| formula | symmetry | case | method | result | measured |
|---|---|---|---|---|---|
| In2GaAlSb4 | Fmm2 | +1.5% biaxial strain in the (001) plane | PBE | calculated electronic band gap 0.0 eV | - |
| CuNbO3 | R-3c | -1.2% uniaxial strain parallel to [1-100] | PET-OMat-S (machine-learned potential) | mean atomic volume 11 Å³/atom | unstrained CuNbO3 (C2/m): volume 13.54 Å³/atom (diffraction) |
| Al2Mo | Fm-3m | - | PBEsol | lowest Γ-point phonon frequency excluding acoustic modes (imaginary reported as negative) 266.6 cm-1 | - |
| Al3Se2S | Cm | - | LDA | directionally averaged hole effective mass (harmonic mean) 0.440 mₑ | - |